First-principles data

Cd3ZnSe2S2 (space group Pmm2) by PBEsol → mean atomic volume 24.9 Å³/atom
titanium orthosilicate (space group I-4) by rigid-ion Morse (force field) → mean atomic volume 20.0 Å³/atom
Mg2Hg6SeSTe6 (space group R3m) by MACE-MPA-0 (machine-learned potential) → mean atomic volume 34.3 Å³/atom
AlGaPAs (space group Cm) by revPBE+D3(BJ) → mean atomic volume 21.1 Å³/atom
Si2Ge5C (space group P-42m) by PBE → mean atomic volume 19.8 Å³/atom
ferroelectric lithium metatantalate (space group R3c) by PBEsol → mean atomic volume 10.5 Å³/atom; vs experimental value: volume 10.57 Å³/atom (293 K, diffraction)
Sn2GePb (space group P3m1) by PET-OMat-S (machine-learned potential) → mean atomic volume 35.0 Å³/atom
platinum disulphide (space group P-3m1) by PBE+D3(BJ) → mean atomic volume 17.3 Å³/atom; vs experimental value: volume 18.26 Å³/atom (diffraction)